Simulation summary

compound & symmetry & case & theory & remark & average volume per atom [A^3/atom] & observed \\
\hline
Zn3Hg3Se5Te & P3m1 & - & LDA & - & 26 & - \\
NbCo2Cu & Fm-3m & +1.5% biaxial strain parallel to (001) & SCAN & - & 12 & - \\
ZrZnAg & I4mm & - & PBEsol & - & 17 & - \\
Pd2CuIn & I4/mmm & - & r2SCAN & - & 15 & - \\
CaPbF6 (calcium hexafluoroplumbate) & R-3 & - & PBEsol & doubtful: two programs disagree under PBEsol & 18 & - \\
Al5Sb3Te3 & Pmm2 & - & r2SCAN & - & 31 & - \\
CuTlSe2 & I-42d & - & SevenNet-0 (machine-learned potential) & - & 27 & volume = 24.81 Å³/atom (diffraction) \\
Lu2InBiO6 & R3 & - & PBEsol & - & 14 & - \\
InYAl4 & P-3m1 & - & PET-OMat-S (machine-learned potential) & - & 20 & - \\
PdPt5Fe2 & I4/mmm & - & r2SCAN+rVV10 & not the ground state & 14 & - \\
YH2S2Cl & P21/m & - & r2SCAN & - & 19 & - \\
AlW3 & P4/mmm & - & HSE06 & - & 15 & - \\
Na2RbRhCl6 & R3 & - & r2SCAN & - & 27 & - \\
FrRbAg2Te2 & P-3m1 & at 4.5 GPa & PBEsol & - & 31 & - \\
Cd2SrWO6 & C2/m & - & PET-MAD-S 1.6 (machine-learned potential) & - & 14 & - \\
Fe2Pt2Ga & C2/m & - & MACE-MPA-0 (machine-learned potential) & - & 14 & - \\
Sr2AuAg & P4/mmm & - & HSE06 & - & 30 & - \\
ZrAl2Si & Cmcm & - & r2SCAN & - & 17 & - \\
LiHfIrPb & F-43m & - & LDA & - & 17 & - \\
V4MoW3 & Fmmm & - & HSEsol & - & 14 & - \\
α-lead(II) oxide & - & -1.5% biaxial strain parallel to (110) & r2SCAN+rVV10 & - & 19 & unstrained PbO (P4/nmm): volume = 19.88 Å³/atom (300 K, diffraction) \\
L12 Ni3Fe & Pm-3m & -2% uniaxial strain along [110] & SevenNet-0 (machine-learned potential) & - & 11 & unstrained Ni3Fe (Pm-3m): volume = 11.14 Å³/atom (diffraction) \\
YBiV2O8 & I-4m2 & - & r2SCAN+D3(BJ)-ATM & - & 14 & - \\
Cd2Hg3ZnS6 & Cm & - & r2SCAN & - & 25 & - \\
B4N2PAs & P3m1 & at 6 GPa & HISS & - & 9 & - \\
SiAsS & P-1 & +1.2% uniaxial deformation along [100] & rev-vdW-DF2 & doubtful: it relaxed to a cell whose proportions differ from the given one's by over 8% & 23 & - \\
chalcopyrite silver indium telluride & - & +2.25% uniaxial deformation along [110] & MS-PBEl & - & 34 & unstrained AgInTe2 (I-42d): volume = 33.02 Å³/atom (diffraction) \\
YCuP2 & I-4m2 & - & WC & - & 17 & YCuP2 (Cmme): volume = 17.13 Å³/atom (diffraction) \\
AgHg2GaTe4 & I-42m & - & optPBE-vdW & - & 35 & - \\
Pb3STeSe & C2/m & - & LDA & - & 28 & - \\
K3ScCl6 & R-3 & - & PET-OMat-S (machine-learned potential) & - & 32 & - \\
ordered NiSn1.25Ge0.75 & P-43m & +0.8% uniaxial deformation along [001] & PET-OMat-S (machine-learned potential) & - & 19 & - \\